Calculated properties

2-manganese tetraphosphide was studied in DFT-PBEsol, where its cell volume per atom equals 14.2 Å³/atom. Experimentally, MnP4 (P-1) has a volume of 14.61 Å³/atom (diffraction).
Within PET-OMat-S (machine-learned potential), KFeHf2O6 (Pmmm) is found to have a cell volume per atom of 14.5 Å³/atom.
Within DFT-PBEsol, ordered Hf<sub>0.5</sub>Zr<sub>0.5</sub>O<sub>2</sub> (I-4m2) is found to have a cell volume per atom of 14.0 Å³/atom.
Within vdW-DF-C09, AsIW (Pm) (biaxially strained by -1.5% in the (001) plane) is found to have a cell volume per atom of 22.3 Å³/atom.
NaS<sub>4</sub>ScY<sub>2</sub> (C2/m) was studied in PET-MAD-S 1.6 (machine-learned potential), where its cell volume per atom equals 20.5 Å³/atom.
BeCd<sub>3</sub>Se<sub>3</sub>Te (P3m1) was studied in DFT-PBEsol, where its cell volume per atom equals 26.7 Å³/atom.
ordered Na<sub>0.5</sub>Li<sub>0.5</sub>TaO<sub>3</sub> (R3) was studied in PET-OMAD-S (machine-learned potential), where its cell volume per atom equals 11.3 Å³/atom.
rhombohedral Sb (R-3m) was studied in PBEsol+D3(BJ), where its cell volume per atom equals 28.0 Å³/atom. As measured, it has a volume of 30.21 Å³/atom (299 K, diffraction).